DFT results

LiBC (space group P-6m2) / PBEsol+D3(BJ) (remark: without LO-TO splitting) / highest zone-center phonon 1211 cm⁻¹; vs measured: LiBC (hexagonal layered, P63/mmc): highest zone-centre phonon 1174 cm⁻¹ (powder, 300 K, infrared reflectivity with oscillator fit)
AlAuSe2O8 (space group C2/m, #12) / SevenNet-0 (machine-learned potential) (remark: without LO-TO splitting) / highest zone-center phonon 881 cm⁻¹